Calculated properties

DFT-PBE run on magnesium orthotellurate (space group R-3) finished: volume = 11.4 Å³ per atom
r²SCAN+rVV10 run on vacancy-ordered double perovskite rubidium hexachlorotellurate finished: volume = 29.0 Å³ per atom; vs experiment: volume 29.77 Å³/atom (diffraction)
DFT-r2SCAN run on TiFeAs (space group P4/nmm) finished: volume = 14.3 Å³ per atom
HSEsol run on ordered NaBeAs0.5P0.5 (space group P4mm) finished: volume = 16.2 Å³ per atom
r²SCAN+U+rVV10 run on Fr3Mn2F9 (space group C2) finished: volume = 18.4 Å³ per atom
HSE06+D3 run on HfGeBr6 (space group R3) finished: volume = 30.2 Å³ per atom
r²SCAN+rVV10 run on potassium metasilicate (space group C2/m) finished: volume = 15.8 Å³ per atom; vs experiment: K2SiO3 (P21/c): volume 16.80 Å³/atom (diffraction)
r²SCAN+rVV10 run on NiTeS (space group P21) finished: volume = 20.0 Å³ per atom
DFT-r2SCAN run on Mg7Zn6 (space group P6/mmm) finished: volume = 18.2 Å³ per atom
DFT-PBE run on VReB2 (space group Amm2) finished: volume = 9.5 Å³ per atom
DFT-r2SCAN run on Hf4Al3 (space group P6/mmm) finished: volume = 19.1 Å³ per atom
DFT-PBE run on silver telluride (space group P-3m1) finished: volume = 61.7 Å³ per atom; vs experiment: Ag2Te (P21/c): volume 22.58 Å³/atom (295 K, diffraction)
DFT-r2SCAN run on ScCoSi2 (space group Cmcm) finished: volume = 13.7 Å³ per atom
r²SCANh run on Rb3Rh (space group Fm-3m) finished: volume = 36.0 Å³ per atom
r²SCAN+rVV10 run on basic mercuric sulfate (space group Cm) finished: volume = 14.4 Å³ per atom; vs experiment: Hg3O2(SO4) (P31): volume 14.37 Å³/atom (diffraction)
DFT-r2SCAN run on CrMn2As2 (space group C2/m) finished: volume = 18.3 Å³ per atom
DFT-HSE06 run on Li4H(NH2)3 (space group C2) finished: volume = 8.9 Å³ per atom
r²SCAN+rVV10 run on Na5Mg2Mn5O14 (space group Cmcm) finished: volume = 10.8 Å³ per atom
r²SCAN+rVV10 run on RbLaO2 (space group R-3m) finished: volume = 19.5 Å³ per atom; vs experiment: volume 19.82 Å³/atom (diffraction)
DFT-r2SCAN run on delta-lithium aluminate finished: volume = 7.8 Å³ per atom; vs experiment: LiAlO2 (P41212): volume 10.43 Å³/atom (345 K, diffraction)
DFT-r2SCAN run on GdMg3 (space group Pm-3m) finished: volume = 25.8 Å³ per atom; vs experiment: GdMg3 (Fm-3m): volume 24.41 Å³/atom (diffraction)
DFT-PBE run on ScHfAl (space group P6_3/mmc) finished: volume = 20.5 Å³ per atom
DFT-r2SCAN run on BaCdH4 (space group I4_1/a) finished: volume = 16.0 Å³ per atom
DFT-r2SCAN run on Z-phase CrTaN finished: volume = 11.1 Å³ per atom
DFT-r2SCAN run on BaF2 (space group P42/mnm) finished: volume = 23.8 Å³ per atom; vs experiment: BaF2 (Fm-3m): volume 19.86 Å³/atom (diffraction)
DFT-r2SCAN run on Ca3Y4Te5Cl8 (space group C2/m) finished: volume = 33.6 Å³ per atom
DFT-r2SCAN run on Na2GeIrO6 (space group P21/c) finished: volume = 10.2 Å³ per atom
DFT-r2SCAN run on Ti2TaZnC2 (space group P6_3/mmc) finished: volume = 12.9 Å³ per atom
r²SCAN+U run on Cs2CoSiO4 (space group Cmc2_1) finished: volume = 18.6 Å³ per atom; vs experiment: volume 18.46 Å³/atom (diffraction)
r²SCAN+rVV10 run on Ba2Cd3Al (space group R-3m) finished: volume = 28.5 Å³ per atom
DFT-r2SCAN run on Ni2Cu3Al6 (space group Immm) finished: volume = 13.2 Å³ per atom
DFT-r2SCAN run on Sr2NH (space group R-3m) finished: volume = 19.8 Å³ per atom